Simulation summary

When chalcopyrite AgGaSe₂ is calculated with B3LYP, the energy of formation is -0.6 eV per atom. Measurements on it find a formation enthalpy of -239.4 kJ/mol, or -0.6203 eV/atom (298 K, EMF).

When KSb (P2₁/c, monoclinic) is calculated with r²SCAN, corrected for spin-orbit coupling, the energy of formation is -0.6 eV per atom. In experiments on it, the formation enthalpy is -82.42 kJ/mol (298.15 K, National Bureau of Standards selected value).